Formula	Symmetry	Case	Functional	Remark	Result	experiment
mu-Ta6Co7	-	-	r2SCAN meta-GGA	-	heat of formation -0.14 eV/atom	-
rhombohedral GeSe	#160	-	r²SCAN+rVV10	-	shear modulus μ 27 GPa; modulus of elasticity 67 GPa	-
La2MgMnO6	#148	-	r²SCAN+U	-	net magnetization 0.00 μB per atom	-
pyrochlore Mn2In2O7	-	-	r²SCAN+rVV10	-	mass per unit volume 6.58 g/cm³; E_hull (compound itself excluded from the hull) -21 meV per atom; cohesive energy (E_coh) 4.95 eV/atom	-
La3BiO6	#148	-	r²SCAN with the gap of HSE06, with independent particles	-	n_max at 532 nm 2.18	-
ZrVO4	P2/c	(10-1) surface	r2SCAN meta-GGA	-	surface energy γ 1.29 J m-2	-
M-type YTaO4	-	-	r2SCAN meta-GGA	-	shear modulus μ 77 GPa; modulus of elasticity 200 GPa	YTaO4 (P2/c): Young's modulus = 182 GPa (film, nanoindentation)
YZr2Sn	#225	-	r2SCAN meta-GGA	-	Ep,mid/Ep,max of the three principal plasma energies 1; total solar absorptance of a smooth, flat surface 43 %; light transmittance τv of a layer of thickness 200 nm under daylight illumination 0.00 %; −Re(ε)/Im(ε) at a wavelength of 555 nm 0.06; reflectance at 555 nm 49 %; ΔR between polarizations at 555 nm 0 points	-
Sr3Ga2O6	#139	-	r2SCAN meta-GGA	-	static dielectric constant 15.5	-
WMo2O6	#136	-	HSE06 hybrid DFT	-	volume 11.5 Å3/atom	-
AgNpSe2	#14	-	r2SCAN meta-GGA	-	computed Kane energy at the minimum direct band gap 0.01 eV	-
Li4Mn3Fe3Sb2O16	#1	-	r²SCAN+U	-	heat of formation -1.95 eV/atom	-
NiGaSn	#216	-	r²SCAN, for the best-conducting or the mean polarisation	above a zero of ε1 at 1.74 eV that is too damped to count	ħω_p of the lowest plasmon (most conductive polarisation or polarisation average) 14.93 eV	-
HfMoMn	#74	-	r2SCAN meta-GGA	-	heat of formation -0.14 eV/atom	-
LiMg6	#148	-	r2SCAN meta-GGA	-	λep⟨(ħω)²⟩ in r²SCAN, including any correction for spin–orbit coupling 146 meV²; logarithmic average phonon frequency ω_log in r2SCAN, including any spin-orbit correction 15.1 meV	-
BaMo2(PO4)3	Cc	-	r²SCAN+U, with HSE06's ε∞	-	maximum phonon frequency ω_max at Γ (with NAC) 1228 1/cm; Reststrahlen band width (Re ε < 0) within 770–1250 cm⁻¹ 33.1 1/cm	-
Sr2LuPaO6	P21/c	-	HSE06 hybrid DFT	-	κph(300 K) along a from HSE06 Boltzmann transport calculations 3.63 W m-1 K-1; lattice thermal conductivity κb at 300 K from HSE06 BTE calculations 3.32 W m-1 K-1; HSE06 κph(300 K) along the crystallographic c axis from the Peierls–Boltzmann equation 3.51 W m-1 K-1; mean free path above which phonons carry half of the heat at 300 K (Boltzmann transport, HSE06) 40.7 nm; HSE06-BTE average κ_lat at 300 K with no isotope scattering 3.49 W m-1 K-1; proportion of heat-carrying phonon scattering due to 4-phonon interactions at 300 K (Peierls-Boltzmann equation, HSE06 hybrid functional) 10.8 %	-
La2Pt4Ga3	#64	(0 1 0) face	r2SCAN meta-GGA	-	surface energy γ 1.10 J m-2	-
SrCrF4	#140	-	r²SCAN+U	the magnetic order is undecided	largest local moment 3.07 μ_B; saturation magnetization 0.53 T; energy of the lowest non-ferromagnetic order relative to the ferromagnetic state 0.0 meV per magnetic atom	-
MgVO3	#63	-	r²SCAN, at 300 K with vibrations	-	r2SCAN volume at 300 K including vibrational effects 13.96 Å3/atom	MgVO3 (Cmmm): volume = 13.88 Å³/atom (diffraction)
Ba3Fe2O6	#139	-	r2SCAN meta-GGA	without scattering by spins	r2SCAN phonon thermal conductivity in the a direction at 300 K from Boltzmann transport theory 5.04 W m-1 K-1; lattice contribution to the thermal conductivity along b at 300 K (Boltzmann transport, r2SCAN meta-GGA) 5.04 W m-1 K-1; lattice contribution to the c-axis thermal conductivity at 300 K from Boltzmann transport theory at the r2SCAN level 3.49 W m-1 K-1; isotopically pure average lattice thermal conductivity at 300 K (r2SCAN, BTE) 4.54 W m-1 K-1; largest principal value of the r2SCAN BTE lattice thermal conductivity tensor at 300 K 5.04 W m-1 K-1	-
Ni6ZnSb	#187	-	r²SCAN, from the Fermi surface	-	mean plasma energy ħω_p 2.82 eV	-
Mn2VO5	#62	temperature: 300	Boltzmann equation in r²SCAN+U	-	r2SCAN+U BTE mode-averaged phonon linewidth normalized by frequency at 300 K 3.70 %; relative contribution of phonon coherences to the lattice thermal conductivity at 300 K (BTE, r2SCAN+U) 25.70 %	-
CaMg30FeO32	#123	-	r²SCAN+U	-	shear modulus μ 128 GPa; modulus of elasticity 305 GPa	-